Computed values

crystal, symmetry, case, method, remark, result, measured
Sc2InN3, P-3m1, "+1% uniaxial strain along [0001], other dimensions held", evGW0@PBEsol, -, theoretical Eg^dir 3.400 eV, -
BaPbLu4O8, Amm2, +1.5% biaxial strain in the (001) plane, r2SCAN meta-GGA, -, E_strain 4.521 meV per atom; half-trace of the in-plane stress tensor (compression negative) 3.220 GPa, -
KSnHI2, "P21/m, #11", lattice fixed to that of KSnFI2, rVV10, -, nearest-neighbor distance averaged over all atoms 2.611 Å; mean first-shell distance at the H site 1.883 Å, -
MgNi2In, P4/mmm, -, HSE06 hybrid DFT, -, lowest Γ-point phonon frequency excluding acoustic modes (imaginary reported as negative) 87.82 cm⁻¹, -
discandium trisulfide, "R-3c, #167", "(11-20) biaxial strain, ε∥ = +1.6%, ε⊥ = 0", RS-DDH, -, theoretical Eg^dir 2.792 eV, unstrained Sc2S3 (Fddd): band gap = 2.8 eV
indium(II) selenide, "Pnnm, #58", -, GLLB-SC, -, theoretical band gap 1.71 eV, "InSe (γ, R3m): band gap = 1.29 eV"
Ti2TaNi intermetallic, "P4/mmm, #123", -, PET-OMat-S (machine-learned potential), without LO-TO splitting, highest phonon wavenumber at q = 0 (without LO–TO splitting) 255 cm⁻¹, -
CuNiGe3O8, Cm, "-2.25% biaxial strain in the (100) plane, other dimensions held", r2SCAN meta-GGA, doubtful: two programs disagree under PBEsol, theoretical band gap 1.16 eV, -
hafnium scandium nitride (Hf2ScN), "P63/mmc, #194", -, r2SCAN meta-GGA, -, lowest Γ-point phonon frequency excluding acoustic modes (imaginary reported as negative) 40.65 cm⁻¹, -
chalcopyrite CuGaS2, I-42d, -2% uniaxial strain along [110], HISS+SOC, -, lowest Γ-point phonon frequency excluding acoustic modes (imaginary reported as negative) 84.92 cm⁻¹, -
Ti3Pt, Pm-3n, -, DFT-LDA, -, DOS near EF (about ±0.2 eV) 1.192 states/eV per atom, -
titanium(IV) selenide, "Pbca, #61", -, HSE06 hybrid DFT, -, theoretical Eg^dir 0.658 eV, "TiSe2 (P-3c1): band gap = 0.11 eV (film, 2 layers, 10 K, ARPES)"
scandium zirconium arsenide (Sc3ZrAs2), "P-4m2, #115", -, DFT (PBEsol), -, bulk elastic modulus 98 GPa, -
K2NaOI, "P4/mmm, #123", -, SevenNet-l3i5 (machine-learned potential), -, lowest Γ-point phonon frequency excluding acoustic modes (imaginary reported as negative) 43.86 cm⁻¹, -
β-silver aluminium oxide, -, "uniaxial strain ∥ [001]: +4.5%, transverse dimensions constant", SCAN0, -, theoretical band gap 3.32 eV, "unstrained AgAlO2 (orthorhombic β, Pna21): band gap = 2.95 eV"
Zn2AsN3, "Cmc21, #36", -, M08-HX, -, theoretical band gap 6.18 eV, -
TiAgZnGa intermetallic, "P4mm, #99", -, LAK, -, formation energy from the elements -0.14 eV per atom, -
ordered BaSn0.5Ge0.5, "Amm2, #38", under biaxial strain of +0.75% in the (001) plane, r2SCAN meta-GGA, -, longest Ge–X distance (X = first-shell neighbor) 2.834 Å; strain component in the direction normal to (001) -0.510 %, -
TiAu4, I4/m, -, PBEsol+DMFT, -, maximum PM-phase persistent d-shell moment 0.342 μ_B; largest instantaneous d-shell magnetic moment 1.685 μ_B; quasiparticle mass enhancement factor m*/mb 1.292, -
In4NAs2Bi, "I-4, #82", -, DFT (PBEsol), -, C44 26.60 GPa; Voigt-Reuss-Hill Poisson ratio ν_VRH 0.341; isotropic aggregate VP 3.669 km/s; transverse sound velocity vt of the polycrystalline aggregate 1.803 km/s; θD^el 202.7 K, -
K4Ga3BC4, Imm2, -, DFT-LDA, doubtful: it includes the strain energy of another functional's geometry, ΔE_mix vs. P63/mmc KBC and P63/mmc KGaC 115.8 meV per atom, -
hafnium(IV) oxide, "C2/m, #12", -, PET-OMAD-S (machine-learned potential), without LO-TO splitting, highest phonon wavenumber at q = 0 (without LO–TO splitting) 830 cm⁻¹, HfO2 (P21/c): highest zone-centre phonon = 773 cm⁻¹ (Raman scattering)
PtAuAgIn, P42/mmc, -, r2SCAN meta-GGA, -, ab-plane electron-phonon resistivity at 300 K 9.900 μΩ·cm; phonon-limited resistivity along the c axis at 300 K 8.841 μΩ·cm; electron-phonon coupling constant λ 0.373; electronic mean free path at T = 300 K 10.72 nm, -
Cd3Zn3SeTe5, "P3m1, #156", +3% strain applied along the [0001] axis, Stillinger-Weber (force field), -, volume 30.4 Å3/atom, -